Calculated properties

ScInN2 (P-4m2), +0.5% equibiaxial strain in (001) | optB88-vdW | reciprocal of the direction-averaged inverse hole effective mass 1.121 mₑ
defect chalcopyrite cadmium gallium selenide | DFT-PBEsol | reciprocal of the direction-averaged inverse hole effective mass 0.273 mₑ | GH 20.30 GPa | VRH-averaged elastic modulus E 51.35 GPa | elastic constant C11 52.80 GPa | elastic constant C12 23.08 GPa
wurtzite ZnS (P63mc) | WC | reciprocal of the direction-averaged inverse hole effective mass 0.423 mₑ; vs lab value: hole mass 1.4 m_e (along c, top)
NaMgAs (P4/nmm), (001)-plane biaxial strain: +2%, cell clamped out of plane | DFT (LDA) | reciprocal of the direction-averaged inverse hole effective mass 0.241 mₑ | total energy per atom referenced to zero strain 4.560 meV atom⁻¹ | average of the two in-plane principal stresses (tension taken as positive) 1.645 GPa
cristobalite-type boron phosphate | DFT-r2SCAN (remark: doubtful) | reciprocal of the direction-averaged inverse hole effective mass 3.613 mₑ
Al2AsSb (P-4m2) | DFT (LDA) | reciprocal of the direction-averaged inverse hole effective mass 0.174 mₑ
GaAl2AsSb2 (I-4m2) | AM05 | reciprocal of the direction-averaged inverse hole effective mass 0.128 mₑ
GaAl2PSb2 (Cm) | DFT-PBEsol | reciprocal of the direction-averaged inverse hole effective mass 0.173 mₑ | GH 34.27 GPa | VRH-averaged elastic modulus E 86.83 GPa | ν (Hill average) 0.267 | empirical Vickers hardness estimate 5.175 GPa